Simulation summary

Formula  Space group  Case  observed  Functional  Volume [Å³/atom]
Ag3VO4  C2/c  -  volume = 14.55 Å³/atom (153 K, diffraction)  revTPSS  14.2
Cu3S2Se  P-6m2, #187  -  -  LDA  16.9
CHf3N2  P-3m1, #164  +2% uniaxial deformation along [0001]  -  PET-OMat-S (machine-learned potential)  12.1
GdScTe2  R-3m, #166  -0.8% uniaxial deformation along [1-100]  -  PBEsol  26.7